Calculated properties

A neutral N interstitial in trigonal AlIn2N6Sc3 [P31m] (36-atom simulation cell) was studied in DFT (PBEsol), where its calculated E_LUMO − E_HOMO equals 0.273 eV.
zinc-blende BP was studied in DFT (PBEsol), where its mean atomic volume equals 11.5 Å3/atom. In the lab, BP (F-43m) shows a volume of 11.68 Å³/atom (diffraction).